DFT results

1. ordered SnS0.5Se0.5 (Pmn21), aluminum dopant on a tin site (next to 3 Se), dopant: Al, 6.25%: rVV10 unit cell dimension a 4.108 Å, lattice parameter b 11.91 Å, c lattice constant 4.410 Å, average bond length at the dopant site (3 nearest neighbors) 2.533 Å, change in cell volume per atom -1.789 %
2. HfTa2ZrSi4 (Pmm2): DFT (r2SCAN) unit cell dimension a 3.041 Å, lattice parameter b 8.507 Å, c lattice constant 5.220 Å
3. LaNi4Zn (P-6m2): DFT (PBEsol) unit cell dimension a 5.036 Å, c lattice constant 3.891 Å, density 8.531 g/cc, average nearest-neighbour interatomic distance 2.502 Å, mean Ni–neighbor distance (6 nearest neighbors) 2.437 Å
4. ilmenite-type MgSnO3 (R-3), Si substituting for Sn, 1 in 8: DFT (PBEsol) unit cell dimension a 5.221 Å, c lattice constant 14.05 Å, average bond length at the dopant site (6 nearest neighbors) 1.845 Å, change in cell volume per atom -2.562 %
5. BiSbTe3 (R3m): PBE+D3(BJ) unit cell dimension a 4.321 Å, c lattice constant 30.00 Å, density 7.328 g/cc, average nearest-neighbour interatomic distance 3.058 Å, mean interlayer distance 10.00 Å
6. TiTaSi4 (Amm2), Ge substituting for Si (site 3 of 4), 25% Ge: DFT (r2SCAN) unit cell dimension a 3.614 Å, lattice parameter b 3.570 Å, c lattice constant 13.87 Å, average bond length at the dopant site (8 nearest neighbors) 2.624 Å, change in cell volume per atom 3.192 %
7. LaAlTa2O8 (C2): DFT (r2SCAN) unit cell dimension a 6.666 Å, lattice parameter b 11.56 Å, c lattice constant 4.950 Å
8. VSe2 (P-3m1): PBE+D3(BJ) (remark: not the ground state) unit cell dimension a 3.300 Å, c lattice constant 5.979 Å, density 6.150 g/cc, average nearest-neighbour interatomic distance 2.473 Å, mean interlayer distance 5.979 Å; vs expt.: a = 3.36, c = 6.13 Å (CdI2 type (C6))
9. In2GaSb3 (P3m1): DFT (PBEsol) unit cell dimension a 4.515 Å, c lattice constant 11.08 Å, density 5.642 g/cc, average nearest-neighbour interatomic distance 2.734 Å, shortest interatomic distance 2.651 Å
10. TiOsP (P31m): DFT (PBEsol) unit cell dimension a 6.219 Å, c lattice constant 3.677 Å
11. rhombohedral NaNbO3 (R3c), nitrogen dopant on an oxygen site, 1 out of 18: DFT (PBE) unit cell dimension a 5.560 Å, c lattice constant 13.94 Å, avg. dopant–NN distance 1.965 Å, change in cell volume per atom 0.824 %
12. ordered Ge0.5Si0.5O2 (Cmmm), antimony dopant on a silicon site, dopant: Sb, 25%: DFT (PBE) unit cell dimension a 6.347 Å, lattice parameter b 6.327 Å, c lattice constant 2.883 Å, average bond length at the dopant site (6 nearest neighbors) 2.051 Å, change in cell volume per atom 8.806 %
13. PdAs2 (C2/c): DFT (LDA) unit cell dimension a 6.912 Å, lattice parameter b 6.161 Å, c lattice constant 6.148 Å
14. RuPt (P4/mmm), palladium dopant on a platinum site, 25% Pd-doped, under -1.6% (001) epitaxial strain: DFT (PBEsol) unit cell dimension a 2.656 Å
15. ordered Ta0.5Nb0.5C (P4/mmm): DFT (LDA) unit cell dimension a 3.134 Å, c lattice constant 4.416 Å
16. AlIn3S6 (R3), Pb substituting for Al, 1 in 4: DFT (PBEsol) unit cell dimension a 6.497 Å, c lattice constant 17.46 Å, average bond length at the dopant site (6 nearest neighbors) 2.726 Å, change in cell volume per atom 3.194 %
17. ZnS (Cmc21), arsenic dopant on a sulfur site, 12.5% As-doped, under -1% (10-10) epitaxial strain: DFT (PBE) unit cell dimension a 3.808 Å, lattice parameter b 6.798 Å, c lattice constant 6.244 Å, average bond length at the dopant site (4 nearest neighbors) 2.407 Å, change in cell volume per atom 1.219 %
18. TiNbCN (P-1): DFT (r2SCAN) unit cell dimension a 3.085 Å, lattice parameter b 5.345 Å, c lattice constant 5.373 Å
19. TaWS2Se2 (P-6m2): r2SCAN+D3(BJ) unit cell dimension a 3.311 Å, c lattice constant 12.60 Å
20. In3AsSb2 (P-3m1): DFT (PBEsol) unit cell dimension a 4.123 Å, c lattice constant 10.54 Å, density 7.097 g/cc, average nearest-neighbour interatomic distance 2.916 Å, shortest interatomic distance 2.840 Å
21. rutile MgF2, indium dopant on a magnesium site, 1 out of 8: DFT (PBEsol) unit cell dimension a 4.719 Å, c lattice constant 3.135 Å, average bond length at the dopant site (6 nearest neighbors) 2.238 Å, change in cell volume per atom 6.770 %
22. TiTaC2 (R-3m): DFT (PBEsol) unit cell dimension a 3.095 Å, c lattice constant 15.11 Å
23. ordered W0.25Mo0.75Te2 (Pm): PBE+D3(BJ) unit cell dimension a 6.315 Å, lattice parameter b 3.477 Å, c lattice constant 13.34 Å, density 8.481 g/cc, average nearest-neighbour interatomic distance 2.734 Å, cell angle beta (conventional cell) 94.05 °
24. CuP2 (P21/c): DFT (r2SCAN) unit cell dimension a 5.768 Å, lattice parameter b 4.794 Å, c lattice constant 7.506 Å; vs expt.: a = 5.8, b = 4.806, c = 7.526 Å (X-ray diffraction, on the paper's own axes)
25. HfSSe (P3m1), vanadium dopant on a hafnium site, 1 out of 9: PBE+D3(BJ) unit cell dimension a 3.615 Å, c lattice constant 5.912 Å, average bond length at the dopant site (6 nearest neighbors) 2.493 Å, change in cell volume per atom -2.515 %
26. Ti2PbBiO6 (R3): rVV10 unit cell dimension a 5.217 Å, c lattice constant 19.30 Å, density 6.659 g/cc, average nearest-neighbour interatomic distance 2.023 Å, mean interlayer distance 6.432 Å
27. Sb6Se2Te7 (C2/m): r2SCAN+D3(BJ) unit cell dimension a 7.305 Å, lattice parameter b 12.68 Å, c lattice constant 10.48 Å, density 6.249 g/cc, average nearest-neighbour interatomic distance 2.918 Å, cell angle beta (conventional cell) 102.7 °
28. AgTlTe (Pnma), I substituting for Te, 1 in 8: DFT (r2SCAN) unit cell dimension a 8.729 Å, lattice parameter b 5.025 Å, c lattice constant 7.934 Å, average bond length at the dopant site (4 nearest neighbors) 3.232 Å, change in cell volume per atom 1.757 %
29. AlTaO4 (I41md), zirconium dopant on a tantalum site, 1 out of 6: DFT (r2SCAN) unit cell dimension a 6.490 Å, c lattice constant 5.952 Å, average bond length at the dopant site (6 nearest neighbors) 2.076 Å, change in cell volume per atom 1.156 %
30. Y2CdZrO6 (P21/c): DFT (PBE) unit cell dimension a 9.135 Å, lattice parameter b 5.379 Å, c lattice constant 5.757 Å, density 5.607 g/cc, average nearest-neighbour interatomic distance 2.158 Å, cell angle beta (conventional cell) 91.12 °
31. B1 TaC: DFT (PBE) unit cell dimension a 4.479 Å; vs expt.: a = 4.456 Å
32. Si2C (Imm2): DFT (PBE) unit cell dimension a 3.231 Å, lattice parameter b 10.14 Å, c lattice constant 4.807 Å